Computed values

Task: estimate the HSE result for BiNaO2 [C2/c, #15].
Answer: calculated energy gap 2.02 eV

Task: estimate the DFT-LDA result for CoIr2NiSi4 [Pm, #6] (at 8 GPa).
Answer: calculated energy gap 0.00 eV

Task: estimate the GGA-PBEsol result for NbO4V [Pmn2_1, #31] (+2.25% uniaxial strain along [010], other dimensions held).
Answer: calculated energy gap 0.00 eV

Q: What does HSE06@PBE give for a 2D form of S5SeSn3?
A: The calculated energy gap is 1.90 eV.

Q: What does DFT-LDA give for a sheet of VPtS2Se2?
A: The calculated energy gap is 0.00 eV.

Task: estimate the HSE06@PBE result for SnGe3O8 [R-3].
Answer: calculated energy gap 2.73 eV

Task: estimate the GGA-PBE result for AlCo6Mo [P-6m2, #187].
Answer: calculated energy gap 0.00 eV

Task: estimate the r²SCAN result for Ba2LaCu2TlO7 [Pmm2] (-0.5% uniaxial strain along [001]).
Answer: calculated energy gap 0.00 eV

Q: What does WC give for AuAg3In [R3m] (+0.75% biaxial strain in the (0001) plane)?
A: The calculated energy gap is 0.00 eV.

Q: What does r²SCAN give for yttrium tantalate [P-4m2, #115]?
A: The calculated energy gap is 2.82 eV.
As measured, YTaO4 (phase not stated) has an optical gap of 5.1 eV (absorbance spectrum).

Q: What does HSE06@PBE give for rock-salt rubidium bromide?
A: The calculated energy gap is 5.38 eV.
In the lab, RbBr (Fm-3m) shows an optical gap of 6.6 eV (lowest absorption peak).

Q: What does WC give for AgCoNbRh [Pmmm, #47] (+2% biaxial strain in the (001) plane)?
A: The calculated energy gap is 0.00 eV.

Q: What does GGA-PBEsol give for FeNi [R-3m, #166] (+1% uniaxial strain along [0001], other dimensions held)?
A: The calculated energy gap is 0.00 eV.

Q: What does HSE06@PBE give for zirconium germanate [P-4m2, #115]?
A: The calculated energy gap is 2.36 eV.

Task: estimate the r²SCAN result for tungsten disulfide [P4_2/mnm, #136].
Answer: calculated energy gap 0.00 eV
In experiments on WS2 (2H, P63/mmc), the band gap is 1.35 eV.

Task: estimate the rev-vdW-DF2 result for Ge2Y2Te5 [P-3m1] (+1.5% biaxial strain in the (0001) plane).
Answer: calculated energy gap 0.78 eV

Task: estimate the GGA-PBEsol result for BaNiSe2 [R-3m] (-1% biaxial strain in the (0001) plane).
Answer: calculated energy gap 0.34 eV

Task: estimate the GGA-PBE result for ScInN2 [C2/m] (+0.8% uniaxial strain along [001]).
Answer: calculated energy gap 1.09 eV

Task: estimate the DFT-LDA result for S2Se2WZr [P3m1, #156].
Answer: calculated energy gap 0.00 eV

Q: What does MS2 give for Co8CuNbTi2 [Pmm2, #25] (+2% biaxial strain in the (001) plane, other dimensions held)?
A: The calculated energy gap is 0.00 eV.

Q: What does GGA-PBEsol give for BaHf2O6Sr [Amm2, #38] (on the lattice of BaSrRu2O6)?
A: The calculated energy gap is 2.59 eV.

Task: estimate the HSE result for zinc-blende indium nitride.
Answer: calculated energy gap 0.35 eV
In experiments on InN (F-43m), the band gap is 0.61 eV (zincblende, direct).

Task: estimate the rev-vdW-DF2 result for SSeTe6Zr4 [Pm, #6].
Answer: calculated energy gap 0.00 eV

Q: What does B3LYP give for MoS8W3 [P-6m2, #187] (+2.4% uniaxial strain along [0001], other dimensions held)?
A: The calculated energy gap is 1.96 eV.
When Mo0.25W0.75S2 (alloy, P63/mmc) is measured, the optical gap is 1.9 eV (1 layer, reflectance contrast at room temperature).